Simulation summary

When monoclinic TcRbCl5 [C2/c] is calculated with r2SCAN+rVV10, the ρ is 3.08 g/cm^3 and the energy of cohesion is 3.44 eV per atom. When tetragonal Mn2RbSbTe [I4mm] is calculated with r2SCAN+rVV10, the ρ is 4.98 g/cm^3, the formation energy with respect to competing phases is -12 meV/atom and the energy of cohesion is 3.26 eV per atom. When orthorhombic ZrSeS [Pnma] is calculated with HSE06, the calculated energy band gap is 1.37 eV. As measured, ZrSeS (P-3m1) has a band gap of 1.46 eV (single crystal, n-type, approximate). When MoO(PO4) [P4/n] is calculated with r2SCAN+rVV10, the bulk modulus is 67 GPa. When Ba4La2Ni3O10 [Fmmm] is calculated with r2SCAN+U, the calculated energy band gap is 1.58 eV. When tetragonal FeNaO2 [I-42d] is calculated with r2SCAN+U, the cell volume per atom is 13.4 Å^3/atom. In experiments on FeNaO2 (Pna21), the volume is 13.60 Å³/atom (diffraction). When hexagonal Ir3Nb5 [P63/mcm] is calculated with r²SCAN, the formation enthalpy is -0.42 eV per atom. We ran r2SCAN+U on orthorhombic CrLiGeO4 [Cmcm] and found that its magnetic moment is 0.00 μB/atom. We ran r²SCAN on rhombohedral Ta4EuC4N [R3m] and found that its magnetic moment is 0.67 μB/atom. When tetragonal CuTmAs2 [P4/nmm] is calculated with PBE, the cell volume per atom is 18.4 Å^3/atom. In experiments on it, the volume is 18.15 Å³/atom (295 K, diffraction). When tetragonal TiRbH4 [P4/mmm] is calculated with r²SCAN, the magnetic moment is 0.00 μB/atom. We ran PBE on L10 GaTi and found that its magnetic moment is 0.00 μB/atom.